Simulation summary

formula & symmetry & case & functional & remark & result & experiment \\
\hline
AuGaS2 & R-3m & - & LDA & without LO-TO splitting & maximum zone-center phonon frequency (no LO-TO splitting) 455 cm-1 & - \\
half-Heusler TaCoSn & - & - & HSE06 & - & calculated minimum vertical band gap 1.958 eV; harmonic mean of the directional hole effective masses 1.123 m_e & - \\
CuCrO2 & Cmcm & at 4.5 GPa & MACE-MPA-0+D3(BJ) (machine-learned potential) & doubtful: it relaxed to a cell whose proportions differ from the given one's by over 8% & maximum phonon frequency at Γ (simulation cell) 675.7 cm-1 & - \\
O1-nickel dioxide & P-3m1, No. 164 & under uniaxial strain of +1.5% in the [1-100] direction & r²SCAN+D3(BJ) & - & calculated minimum vertical band gap 1.331 eV & - \\
MgAgBi & P4/nmm & - & GGA-PBEsol & - & calculated electronic band gap 0.0 eV & - \\
Sc2CdGa3 & P3m1, No. 156 & - & HSE06 & - & calculated electronic band gap 0.0 eV & - \\
stannite Cu2ZnSiTe4 & - & under uniaxial strain of -1.5% in the [110] direction & HSE06 & doubtful: the cell isn't fully relaxed & calculated electronic band gap 1.0 eV & unstrained Cu2ZnSiTe4 (tetragonal, I-42m): band gap = 1.47 eV \\
Sn3TeS3Se2 & Cm, No. 8 & - & r²SCAN+D3(BJ) & - & density ρ 5.281 g/cc; average distance from each atom to its closest neighbor 2.654 angstrom; a 14.02 angstrom; lattice parameter b 3.800 angstrom; cell length c 9.042 angstrom; angle between the a and c axes of the conventional cell 105.6 ° & - \\
ordered AlP0.25As0.75 & Pm, No. 6 & - & optPBE-vdW & - & volume per atom 23 Å3/atom & - \\
Nb2V3Ni & R-3m, No. 166 & - & HSE06 & - & calculated electronic band gap 0.0 eV & - \\
RbScTe2 & R-3m & - & GGA-PBEsol & - & formation energy per atom -1.2 eV per atom & - \\
TiAgAl6 & P4/mmm, No. 123 & - & LDA & - & mean density of states in a window of roughly ±0.2 eV centred on E_F 0.600 states/eV per atom & - \\
GaAlSeS & P3m1 & -3% biaxial strain in the (0001) plane & LDA & - & strain energy per atom 16.53 meV atom⁻¹; average in-plane stress (tensile positive) -4.112 GPa & - \\
macedonite (lead titanate) & - & under biaxial strain of +2% in the (110) plane & PET-MAD-S 1.6+D3(BJ) (machine-learned potential) & doubtful: it relaxed to a cell whose proportions differ from the given one's by over 8% & volume per atom 13 Å3/atom & unstrained PbTiO3 (P4mm): volume = 12.63 Å³/atom (diffraction) \\
BePbS2 & Pmc21, No. 26 & - & B1WC & - & calculated minimum vertical band gap 2.394 eV & - \\
strontium zinc oxide & Cmcm, No. 63 & - & B1WC & - & calculated minimum vertical band gap 3.492 eV & SrZnO2 (Pnma): band gap = 3.95 eV (nanostructure, optical absorption edge) \\
Au4Ag2ZnCd & I4/mmm, No. 139 & - & r²SCAN & without LO-TO splitting & maximum zone-center phonon frequency (no LO-TO splitting) 157 cm-1 & - \\
Mg2BeSTe2 & Imm2, No. 44 & - & HSE06 & - & calculated electronic band gap 2.5 eV & - \\
Sc2ZrN3 & Immm & -1.5% uniaxial strain along [010] & r²SCAN & - & volume per atom 11 Å3/atom & - \\
CGe8Si3 & P3m1, No. 156 & - & GFN1-xTB (tight binding) & - & volume per atom 22 Å3/atom & - \\
WMo3SSe7 & P3m1, No. 156 & - & GFN1-xTB (tight binding) & doubtful: it relaxed to a cell whose proportions differ from the given one's by over 8% & frequency of the lowest Γ-point optical mode (negative values denote imaginary frequencies) 12.14 cm-1 & - \\
YAuSSe & Cmm2, No. 35 & - & GGA-PBEsol & - & Θ_D (elastic) 234.1 K & - \\
YbNi2Si2 & I4/mmm, No. 139 & under biaxial strain of -0.75% in the (100) plane & r²SCAN & without LO-TO splitting & maximum zone-center phonon frequency (no LO-TO splitting) 389 cm-1 & - \\
SrAsH & R3m, No. 160 & - & r²SCAN & - & volume per atom 22 Å3/atom & - \\